HfV2Ga4 (I4/mmm): calculated and measured properties

Band gap. Calculations give 0.00 eV with MS-PBEl, 0.00 eV with PBEsol+DMFT, 0.00 eV with SG4, 0.00 eV with DFT (LDA), 0.00 eV with HSE03+SOC, 0.00 eV with WC, 0.00 eV with r2SCAN+SOC, 0.00 eV with r2SCAN+D3(BJ)-ATM+SOC, 0.00 eV with DFT-HSE06, 0.00 eV with DFT-PBEsol, 0.00 eV with DFT-r2SCAN, 0.00 eV with vdW-DF3-opt1, 0.00 eV with HSEsol and 0.00 eV with rSCAN. In the lab it is 0 eV (a metal, no gap).

Lattice constant c. Calculations give 5.148 Å with DFT-r2SCAN. In the lab it is 5.2 Å (experimental value quoted from Grin et al.).

Lattice constant a. Calculations give 6.405 Å with DFT-r2SCAN. In the lab it is 6.45 Å (experimental value quoted from Grin et al.) and 6.432 Å.